Calculated properties

Sc3CoRu2 [Cmmm]
functional: DFT-r2SCAN
log moment slope with log volume: 2.01
hydrostatic bulk modulus: 130 GPa

LaY2MgAu4 [R-3m]
functional: DFT-r2SCAN
permittivity at 633 nm (ε1): -12
permittivity at 633 nm (ε2): 13

La4Ti5Si4O22 [C2/m]
functional: r²SCAN+U
mean Bader basin volume (La): 17.9 Å³
mean Bader basin volume (Ti): 7.8 Å³
mean Bader basin volume (Si): 2.7 Å³
mean Bader basin volume (O): 13.9 Å³

La2PdCu3 [Pmm2]
functional: DFT-r2SCAN
electrons per atom (filled shells, Cu 3d): 9.7
band centre from the Fermi level (filled shells, Cu 3d): -3.10 eV

Na2LiBiBr6 [R3]
functional: r²SCAN+rVV10 shifted to the HSE06 gap
refractive index at long wavelengths: 1.96
electronic permittivity: 3.85
refractive index at 589 nm: 2.04
birefringence at long wavelengths: 0.037
birefringence at 589 nm: 0.044
Abbe number: 16

MnBPO4(OH)2 [P3221]
functional: r²SCAN+U
electron density of states mass: 0.35 m_e
effective density of conduction states at 300 K: 5.3e+18 per cm³
distance to the next conduction band of its spin: 0.50 eV
distance to the conduction bottom of the other spin: 0.10 eV
hole mass: 39 m_e
hole density of states mass: 11 m_e

Ba2ZrO4 [Pbam]
functional: DFT-r2SCAN
mean Bader charge (Ba): 1.53 e
mean Bader charge (Zr): 2.62 e
mean Bader charge (O): -1.42 e

BaPt2InSn [P4/nmm]
functional: DFT-r2SCAN
width of hyperbolic range: 0.00 eV
mean interband ε2 from 800 to 2500 nm: 38

GaVO3 [Pnma]
functional: r²SCAN+U
electrons per atom (filled shells, O 2p): 5.0
band centre from the valence band top (filled shells, O 2p): -4.46 eV

In2GeSe4 [C2/m]
functional: r²SCAN+rVV10
distance to the next valence band: 0.86 eV

MnCoSb [Fm-3m]
functional: DFT-r2SCAN
net moment: 1.2 μB/atom
expt.: saturation moment per atom 1.333 μB (magnetization)

Ba2SnS3F2 [Pnma]
functional: DFT-HSE06
theoretical band gap: 3.5 eV
expt.: Ba2SnS3F2 (orthorhombic): band gap 3.21 eV (powder)

CmPoBr [P4/nmm]
functional: r²SCAN+rVV10
volume: 30 Å³/atom

Sc2Ni3Rh3 [Pmmm]
functional: DFT-r2SCAN
colour CIELAB (L*): 79
colour CIELAB (a*): -1
colour CIELAB (b*): -2
colour CIELAB (C*): 2

Y2ScP2 [P4/mbm]
functional: DFT-r2SCAN
nearest neighbours (Y–P): 2.77 Å
nearest neighbours (Sc–P): 2.79 Å

Fr3AmF8 [I4/mmm]
functional: DFT-r2SCAN
other spins edge below the valence band top: 0.72 eV
other spins edge above the conduction band bottom: 1.42 eV

RbLiNpBr6 [P-31c]
functional: r²SCAN+rVV10
electron mass (in the ab plane): 34 m_e

Ba3Rh2RuO9 [R3m]
functional: DFT-r2SCAN
magnetisation: 0.11 T

HfTaCr4 [F-43m]
functional: DFT-r2SCAN
bulk modulus: 231 GPa

SnNb3(PO4)6 [R3]
functional: DFT-r2SCAN
magnetisation: 0.024 T

Pt3In2As [Cmcm]
functional: DFT-r2SCAN
mean Bader basin volume (Pt): 21.3 Å³
mean Bader basin volume (In): 17.3 Å³
mean Bader basin volume (As): 16.3 Å³

Ta3Fe5B2 [P4/mbm]
functional: DFT-r2SCAN
mean Bader charge (Ta): 1.20 e
mean Bader charge (Fe): -0.42 e
mean Bader charge (B): -0.75 e

CaInVF6 [P312]
functional: r²SCAN+U
shear modulus: 9.2 GPa
Young's modulus: 25.2 GPa
Poisson ratio: 0.37
density: 3.33 g/cm³
hydrostatic bulk modulus: 26.8 GPa
universal anisotropy index: 1.4

Ba2Ni2Zn7 [P-1]
functional: DFT-r2SCAN
states at the Fermi level: 0.44 per eV per atom

Nd3TaO7 [Cmcm]
functional: DFT-r2SCAN
distance to the next valence band: 0.07 eV

La2Mg4AgAu [Amm2]
functional: DFT-r2SCAN
shear modulus: 25.3 GPa
Young's modulus: 65.2 GPa
Poisson ratio: 0.29
density: 5.65 g/cm³
hydrostatic bulk modulus: 51.1 GPa
universal anisotropy index: 0.74

Li3InH6 [P21/c]
functional: DFT-r2SCAN
electron density of states mass: 1.3 m_e
effective density of conduction states at 300 K: 3.7e+19 per cm³
distance to the next conduction band: 0.21 eV
hole mass: 2.1 m_e
hole density of states mass: 4.5 m_e
effective density of valence states at 300 K: 2.4e+20 per cm³

Ca2Pd3Sb2 [C2/m]
functional: DFT-r2SCAN
states at the Fermi level: 0.41 per eV per atom

Li2YAtO6 [R-3]
functional: r²SCAN shifted to the HSE06 gap
refractive index at long wavelengths: 1.96
electronic permittivity: 3.85
refractive index at 589 nm: 2.03
birefringence at long wavelengths: 0.005
birefringence at 589 nm: 0.003
Abbe number: 17

ScPd2AgAl2 [P-3m1]
functional: DFT-r2SCAN
width of hyperbolic range: 0.00 eV
mean interband ε2 from 800 to 2500 nm: 32

Ag5Si2Te7 [Cc]
functional: r²SCAN+rVV10
states at Fermi level with spin-orbit coupling: 0.34 per eV per atom

Y6PtSb2 [P-62m]
functional: r²SCAN+rVV10
site moments (Pt): 0.10 μB